compound	space group	functional	result	lab value
alpha-silver antimony sulfide	C2/c	r²SCAN	mean atomic volume 24.2 Å^3/atom	volume 23.17 Å³/atom (diffraction)
lithium thallium oxide (LiTlO2)	I-42d	r²SCAN	net magnetization 0.00 μB/atom	-
cesium indium telluride (CsInTe2)	I4/mcm	r²SCAN	mean atomic volume 40.6 Å^3/atom	CsInTe2 (C2/c): volume 42.56 Å³/atom (293 K, diffraction)
InMg2SbTe2	P3m1	r²SCAN	mean atomic volume 34.5 Å^3/atom	-
lead tetrafluoride	I4_1/a	r²SCAN	mean atomic volume 13.1 Å^3/atom	PbF4 (I4/mmm): volume 14.48 Å³/atom (diffraction)
thallium lead telluride (Tl2Pb6Te7)	Fm-3m	r2SCAN+rVV10	ρ_calc 8.07 g cm⁻³; formation energy with respect to competing phases 166 meV/atom; E_coh per atom 3.02 eV atom⁻¹; DOS at the Fermi level 0.34 per eV per atom	-
BaYCuTe3	Cmcm	DD-r2SCANH with spin-orbit coupling	computed band gap Eg 1.22 eV	-
Tl4TaS4I	P63	HSE06	computed smallest direct gap 2.80 eV	-